DFT (PBEsol) gives Al4NAs3 (R3m) a volume of 19.8 Å³/atom.

DFT (PBE) predicts that Ag5PdSn2 (Pmm2, orthorhombic) has a volume of 18.8 Å³/atom.

MACE-MPA-0 (machine-learned potential) gives ordered PbS0.5Se0.5 (P21/m, monoclinic) (-1.2% uniaxial strain parallel to [001]) a volume of 28.6 Å³/atom.

PBE+U gives CoAl2CrO6 (R3, rhombohedral) a volume of 9.1 Å³/atom.

rVV10 gives PbHgSe2 (P-6m2, hexagonal) a volume of 36.5 Å³/atom.

DFT (PBE) predicts that ordered Ge2.5Si0.5N4 (F-43m, cubic) has a volume of 9.9 Å³/atom.

rigid-ion Morse (force field) predicts that Sn3GeO8 (C2/m) (-1.5% biaxial strain in the (001) plane) has a volume of 11.1 Å³/atom.

optB88-vdW gives TaZrN2 (P3m1) (at 3 GPa) a volume of 14.0 Å³/atom.

PET-OMat-S (machine-learned potential) predicts that Na2Re2AsP (P4mm, tetragonal) has a volume of 19.0 Å³/atom.

CHGNet 0.3.0 (machine-learned potential) predicts that ZrWC (P3m1, trigonal) (-2.25% equibiaxial strain in (11-20)) has a volume of 14.2 Å³/atom.

MACE-MPA-0 (machine-learned potential) gives TaV2MoCN3 (P3m1) (+1.2% biaxial strain in the (0001) plane) a volume of 10.0 Å³/atom.

DFT (PBEsol) predicts that C54 titanium digermanide (-0.75% equibiaxial strain in (001)) has a volume of 15.3 Å³/atom. Experiment gives unstrained TiGe2 (Fddd) a volume of 15.97 Å³/atom (diffraction).